Calculated properties

| formula | symmetry | method | result | experimental value |
|---|---|---|---|---|
| Tl2LaBr5 | No. 63 | r2SCAN+rVV10 | energy of formation -1.60 eV/atom | - |
| LaMn2Ni3 | No. 191 | r2SCAN | energy of formation -0.24 eV/atom | - |
| Al6Si4C7N2 | No. 166 | r2SCAN | energy of formation -0.45 eV/atom | - |
| Cs2CdCl4 | No. 11 | PBE | energy of formation -1.68 eV/atom | Cs2CdCl4 (I4/mmm): formation enthalpy = -1326 kJ/mol (powder, 298.1 K, solution calorimetry) |
| NbOI3 | C2 | r2SCAN+rVV10 | energy of formation -1.21 eV/atom | - |
| CoICl | No. 24 | r2SCAN+U+rVV10 | calculated least direct gap 2.59 eV | - |
| Li2CO3 | No. 8 | r2SCAN+rVV10 | energy of formation -2.03 eV/atom | Li2CO3 (C2/c): formation enthalpy = -1215.9 kJ/mol (298 K) |
| CrVO2(CO3) | No. 2 | r2SCAN | energy of formation -2.10 eV/atom | - |
| Be2NBr | No. 33 | PBE | volume 12.4 Å³/atom | - |
| Cs2PbO3 | No. 63 | HSEsol | energy of formation -1.22 eV/atom | - |
| Ag3NbSe3S | R3m | r2SCAN+rVV10 | calculated band gap 1.58 eV | - |
| brucite-type Ni(OH)2 | - | r2SCAN+U+rVV10 fit to orders, Monte Carlo | Néel temperature by the fit to orders 17 K | Néel temperature = 25.75 K |
| KTi2F7 | No. 139 | r2SCAN+U | density 3.49 g/cm³; energy above competing phases 54 meV/atom | - |
| ScCrHfO5 | Cmc21 | PBE | volume 12.9 Å³/atom | - |
| half-Heusler HfPtPb | - | r2SCAN | shear modulus 60 GPa; Young's modulus 156 GPa | - |
| K2Sr3Si8 | No. 166 | r2SCAN | energy of formation -0.25 eV/atom | - |